{"formula": "In3CoLu2", "sg": "#194", "case": "without spin polarization", "xc": "LDA", "density of states within about 0.4 eV of the Fermi level [states/eV per atom]": 0.704}
{"formula": "Ba2ZrPbO6", "sg": "Fm-3m", "xc": "MACE-MPA-0+D3(BJ) (machine-learned potential)", "remark": "without LO-TO splitting", "top optical phonon [cm-1]": 730}
{"formula": "ZnBe3O4", "sg": "#121", "xc": "PBE", "bulk modulus [GPa]": 185}
{"formula": "La2YTi3O9", "sg": "P4/mmm", "xc": "r²SCAN", "energy of formation [eV/atom]": -3.41}
{"formula": "ordered Mg0.5Cd0.5GeO2", "sg": "#6", "xc": "PBE", "energy of formation [eV/atom]": -1.40}
{"formula": "AlPtMo6", "sg": "#200", "case": "ε = +3% along [110], all other strain components zero", "xc": "PBEsol", "density of states within about 0.2 eV of the Fermi level [states/eV per atom]": 0.562, "energy relative to the unstrained cell [meV/atom]": 16.50, "uniaxial stress, positive in tension [GPa]": 11.61}
{"formula": "Sr2TiRuO6", "sg": "P4/mmm", "case": "at 3 GPa", "xc": "PBEsol", "density of states within about 0.2 eV of the Fermi level [states/eV per atom]": 0.355, "spin polarisation near the Fermi level [%]": 14.79, "largest spin moment on one atom [μB]": 0.330}
{"formula": "6H-SiC", "sg": "P63mc", "case": "+5.4% shear strain between [11-20] and [0001]", "xc": "PBE", "calculated band gap [eV]": 1.71, "experiment": "unstrained SiC (6H, P63mc): band gap 3.03 eV"}
{"formula": "ordered Ga0.5Al0.5N", "sg": "#156", "case": "uniaxial [1-100] strain of -2%", "xc": "PBE", "lattice constant a [Å]": 3.130, "lattice constant c [Å]": 10.31, "density [g/cm³]": 4.674, "mean distance to the nearest neighbour [Å]": 1.917, "shortest distance from Al to its first shell of neighbours [Å]": 1.906, "longest distance from Al to its first shell of neighbours [Å]": 1.918}
{"formula": "stage-1 rubidium graphite", "case": "uniaxial [010] strain of -1.5%", "xc": "r²SCAN", "energy relative to the unstrained cell [meV/atom]": 5.690, "uniaxial stress, positive in tension [GPa]": -9.251}
{"formula": "ScSi2TaO8", "sg": "#119", "case": "uniaxial [001] strain of +2%", "xc": "HSE06", "calculated band gap [eV]": 5.11}
{"formula": "W3Ta2Ti", "sg": "#10", "case": "-1.2% equibiaxial strain in (100)", "xc": "optB88-vdW", "calculated band gap [eV]": 0.00}
{"formula": "NiIr11", "sg": "#187", "xc": "PBE", "lowest optical phonon at the zone centre (negative if imaginary) [cm⁻¹]": 24.38}
{"formula": "sodium sulphide", "sg": "#136", "xc": "r²SCAN+D3(BJ)", "remark": "doubtful", "density [g/cm³]": 1.634, "experiment": "Na2S (C1, Fm-3m): density 1.856 g/cm³"}
{"formula": "GeIn2STe3", "case": "isolated sheet", "xc": "PBE", "density of states within about 0.2 eV of the Fermi level [states/eV per atom]": 0.282}
{"formula": "TiS2", "sg": "P-3m1", "case": "on the lattice of SnS2", "xc": "optB88-vdW", "bulk modulus [GPa]": 13, "experiment": "TiS2 (P-3m1): bulk modulus 45.9 GPa (by x-ray diffraction under pressure)"}